{"compound": "Al2MoO5", "space_group": "P-1, no. 2", "method": "DFT (r2SCAN)", "calculated density [g/cm^3]": 4.51, "ΔE vs. competing phases [meV per atom]": 57, "cohesive energy of the solid [eV per atom]": 6.18}
{"compound": "Cd6GaCr16GeAsS31", "space_group": "Cm, no. 8", "method": "DFT (r2SCAN)", "maximum magnetic moment on an individual atom [μ_B]": 2.82, "μ_0M_s [T]": 0.52, "ferromagnetic stabilization energy relative to the lowest competing magnetic order [meV per magnetic atom]": 7}
{"compound": "NaWO3", "space_group": "Pm-3m", "measured": "volume = 11.41 Å³/atom (diffraction)", "method": "DFT (r2SCAN)", "volume per atom [Å3/atom]": 11.7}
{"compound": "Ti2Co3RuIn2", "space_group": "Pn-3m, no. 224", "method": "DFT (r2SCAN)", "B_0 [GPa]": 160}
{"compound": "ZnB4Sb3", "space_group": "P1, no. 1", "method": "r2SCAN+rVV10", "heat of formation [eV per atom]": 0.05}
{"compound": "Ba2Sr6Ti5Re3O24", "space_group": "Cmm2, no. 35", "method": "r2SCAN+U", "volume per atom [Å3/atom]": 12.4}
{"compound": "ThVO4", "space_group": "I41/amd, no. 141", "method": "DFT (r2SCAN)", "volume per atom [Å3/atom]": 14.6}
{"compound": "HfSn3", "space_group": "Cmmm", "method": "DFT (r2SCAN)", "calculated density [g/cm^3]": 8.40, "ΔE vs. competing phases [meV per atom]": 58, "cohesive energy of the solid [eV per atom]": 4.18, "DOS(E_F) [per eV per atom]": 0.38}
{"compound": "Mn3CuPo4", "space_group": "P-42m, no. 111", "method": "r2SCAN with spin-orbit coupling in second variation", "μ_orb of the most magnetic atom (r2SCAN) [μ_B]": 0.063}
{"compound": "VCu3P2", "space_group": "R-3m, no. 166", "method": "r2SCAN+rVV10", "magnetic moment [μB per atom]": 0.00}
{"compound": "FrNiO2", "space_group": "Cmce", "method": "DFT (r2SCAN)", "maximum magnetic moment on an individual atom [μ_B]": 1.68, "μ_0M_s [T]": 0.00, "ferromagnetic stabilization energy relative to the lowest competing magnetic order [meV per magnetic atom]": -137}
{"compound": "InSb (indium antimonide)", "space_group": "R-3m, no. 166", "measured": "InSb (zincblende, F-43m): shear modulus = 24.2 GPa (isotropic polycrystal average), Young's modulus = 61.9 GPa (isotropic polycrystal average)", "method": "r2SCAN+rVV10", "shear modulus G [GPa]": 21, "Young modulus [GPa]": 54}
{"compound": "YMn2GaZr2N6", "space_group": "Cm", "method": "DFT (r2SCAN)", "calculated density [g/cm^3]": 5.77, "ΔE vs. competing phases [meV per atom]": 110, "cohesive energy of the solid [eV per atom]": 5.67}
{"compound": "SmFe4Al8", "space_group": "P1", "method": "DFT (r2SCAN)", "shear modulus G [GPa]": 80, "Young modulus [GPa]": 194}
{"compound": "HfTi2Cr3Ge3", "space_group": "Amm2, no. 38", "method": "DFT (r2SCAN)", "magnetic moment [μB per atom]": 0.61}
{"compound": "ZrOSe", "space_group": "P4/nmm", "system": "start: r²SCAN, carriers: electrons", "method": "G₀W₀@r2SCAN, with spin-orbit coupling where it matters, at 300 K", "G0W0 electron density-of-states effective mass [m_0]": 0.97}